{"formula": "Sn2Ru", "sg": "I4/mcm", "xc": "GGA-PBEsol", "room-temperature resistivity [μΩ-cm]": 27.4}
{"formula": "Ga3InSb3As", "sg": "Pmm2", "case": "-0.75% uniaxial strain along [100]", "xc": "HSE", "calculated min. direct gap [eV]": 0.200}
{"formula": "ordered Pd2Ge0.5Si0.5", "sg": "P4/mmm", "xc": "HSE", "lowest zone-center optical phonon frequency (negative if imaginary) [cm-1]": 93.49}
{"formula": "ordered LaTe0.5S0.5", "sg": "R3m", "xc": "GGA-PBEsol", "bulk modulus [GPa]": 72}
{"formula": "GaIr3Gd2", "sg": "R-3m", "xc": "SevenNet-l3i5 (machine-learned potential)", "maximum phonon frequency at Γ (simulation cell) [cm-1]": 226.2}
{"formula": "AuBa2N", "sg": "R-3m", "xc": "GGA-PBEsol", "formation energy per atom [eV/atom]": -0.56}
{"formula": "Cu2Na", "sg": "Fd-3m", "xc": "r2SCAN+SOC", "near-Fermi-level density of states (DOS, window half-width ≈ 0.2 eV) [states/eV per atom]": 0.263}
{"formula": "Y6AlGaN2", "sg": "Fm-3m", "xc": "TM", "near-Fermi-level density of states (DOS, window half-width ≈ 0.2 eV) [states/eV per atom]": 0.398}
{"formula": "CsYTe2", "sg": "P-3m1", "xc": "SCAN+rVV10", "calculated min. direct gap [eV]": 1.809}
{"formula": "Fr6Se2IBr", "sg": "P-6m2", "xc": "PET-MAD-S 1.6 (machine-learned potential)", "average volume per atom [Å^3/atom]": 59.5}
{"formula": "Zn3AuCu2Pd6", "sg": "Cmmm", "xc": "LDA", "near-Fermi-level density of states (DOS, window half-width ≈ 0.4 eV) [states/eV per atom]": 0.268}
{"formula": "B19 AuTi martensite", "xc": "GGA-PBEsol", "mean Fermi velocity ⟨v_F⟩ [10⁵ m/s]": 3.201, "spin polarisation in the vicinity of the Fermi level [%]": 8.36, "largest local spin magnetic moment μ_spin [μB]": 0.431, "experimental value": "ordered moment 0.15 μB (orthorhombic Pmma, for Ti, neutron diffraction)"}